Simulation summary

Ba$_{3}$Hf$_{2}$O$_{7}$ (space group I4/mmm) by r2SCAN -> cell volume per atom 15.8 Å3/atom
BPH$_{6}$ (space group Pmn2$_{1}$), (110) surface plane by r²SCAN+rVV10 -> E$_{surf}$ 0.10 J m⁻²
LaGdCuTiO$_{6}$ (space group P2$_{1}$) by r²SCAN+U -> lowest Γ-point optical vibrational wavenumber 72 1/cm
LaCuO$_{3}$ (space group R-3c) by r²SCAN+U -> cell volume per atom 11.5 Å3/atom [observed: volume 11.54 Å³/atom (diffraction)]
Al$_{2}$TeSe$_{4}$ (space group I4/m), temperature: 300 by r²SCAN+rVV10 -> lattice contribution to the thermal conductivity at 300 K, maximized over direction (Boltzmann equation, r2SCAN functional) 6.47 W m⁻¹ K⁻¹, r2SCAN-BTE orientationally averaged lattice thermal conductivity at 300 K in the isotopically pure limit 5.13 W m⁻¹ K⁻¹, relative weight of four-phonon processes in the scattering of heat-conducting phonons at 300 K (r2SCAN Boltzmann transport) 7.0 %, mean free path above which phonons carry half of the heat at 300 K (Boltzmann transport, r²SCAN) 54.2 nm, κ$_{L}$ along a at 300 K (BTE, r2SCAN) 4.27 W m⁻¹ K⁻¹, phonon thermal conductivity along b at 300 K from r²SCAN Boltzmann transport calculations 4.27 W m⁻¹ K⁻¹
KY$_{2}$AgO$_{4}$ (space group P-3m1), (0001) surface plane by r2SCAN (remark: may be polar) -> E$_{surf}$ 1.89 J m⁻²
Zr$_{3}$ON (space group R-3), (10-14) surface plane by r2SCAN -> E$_{vac}$ − E$_{F}$ 2.86 eV
beta-MnO2 (space group P42/mnm) by r2SCAN -> elastic shear modulus 119 GPa, Young's modulus E 308 GPa
MoNO$_{2}$F$_{5}$ (space group P1) by HSE06 -> calculated smallest valence-to-conduction band separation at the same k-point 5.32 eV
TaV$_{2}$ Laves phase (space group Fd-3m), (311) surface plane by r²SCAN+rVV10 -> E$_{vac}$ − E$_{F}$ 4.15 eV
K4BeP2 (space group R-3m) by r2SCAN -> bulk elastic modulus 19 GPa
ScSbO4 (space group I41md) by r2SCAN -> calculated E$_{gap}$ 2.00 eV
CuGeAsSe (space group R3m) by r2SCAN -> intermediate principal plasma energy normalized to the largest 1, solar absorptance of a flat surface 65 %, T$_{vis}$ (daylight, 200 nm thick film) 1 %, quasi-static Q$_{LSPR}$ (−ε$_{1}$/ε$_{2}$) at 555 nm 0.00, reflectance (555 nm) 34 %, reflectance contrast between polarisations at 555 nm 3 points
NaCu$_{2}$Ga$_{8}$ (space group I4/mmm) by r2SCAN -> elastic shear modulus 31 GPa, Young's modulus E 82 GPa
Be$_{2}$B$_{2}$PN$_{5}$ (space group C2) by HSE06 -> calculated smallest valence-to-conduction band separation at the same k-point 5.23 eV, mass per unit volume 3.39 g/cm3, decomposition energy (negative if stable) 103 meV per atom
WO3 (space group P6), temperature: 300 by r2SCAN -> lattice contribution to the thermal conductivity at 300 K, maximized over direction (Boltzmann equation, r2SCAN functional) 7.44 W m⁻¹ K⁻¹, r2SCAN-BTE orientationally averaged lattice thermal conductivity at 300 K in the isotopically pure limit 3.90 W m⁻¹ K⁻¹, relative weight of four-phonon processes in the scattering of heat-conducting phonons at 300 K (r2SCAN Boltzmann transport) 8.7 %, mean free path above which phonons carry half of the heat at 300 K (Boltzmann transport, r²SCAN) 8.2 nm, κ$_{L}$ along a at 300 K (BTE, r2SCAN) 1.94 W m⁻¹ K⁻¹, phonon thermal conductivity along b at 300 K from r²SCAN Boltzmann transport calculations 1.94 W m⁻¹ K⁻¹
SbOCl (space group P21/c) by r²SCAN+rVV10 -> E$_{f}$ -1.32 eV per atom [observed: SbOCl (monoclinic, P21/c): formation enthalpy -380.7 kJ/mol (298 K)]
perovskite CdVO3 (space group Pnma) by r²SCAN+U -> E$_{f}$ -2.02 eV per atom
CaAg2Si2 (space group Pmma), (111) surface by r2SCAN -> E$_{surf}$ 0.90 J m⁻²
InAlTe$_{2}$ICl (space group P3m1) by an independent-particle absorption spectrum (r²SCAN+rVV10, shifted to HSE06's gap) -> calculated absorption onset relative to the band gap 0.50 eV, refractive-index anisotropy at 589 nm 0.161, real part of the complex refractive index at 589 nm 2.54
Cs$_{3}$MgTiBr$_{9}$ (space group P6$_{3}$22) by r2SCAN -> calculated smallest valence-to-conduction band separation at the same k-point 1.96 eV
AgAuInGaTe$_{4}$ (space group I-4) by HSE06+D3 -> calculated E$_{gap}$ 0.82 eV
CuMgPt$_{2}$O$_{6}$ (space group Cmmm) by r²SCAN+U -> magnetic moment per atom 0.00 μ_B/atom
Y$_{4}$Bi$_{3}$O$_{6}$F$_{9}$ (space group Pc) by r2SCAN -> magnetic moment per atom 0.00 μ_B/atom